Computed values

Compound, Space group, Case, Method, Volume [Å³/atom], experiment
Cu4CdMg2O7, R3m, -, r2SCAN meta-GGA, 12, -
CsCrS2, Immm, spins alternating (001) planes, GGA-PBEsol, 27, -
Bi2O2Se, I4/mmm, -, r2SCAN0, 18, volume 18.49 Å³/atom (diffraction)
PAt3, R-3, +1.5% (0001) biaxial strain, HSE06+D3(BJ), 38, -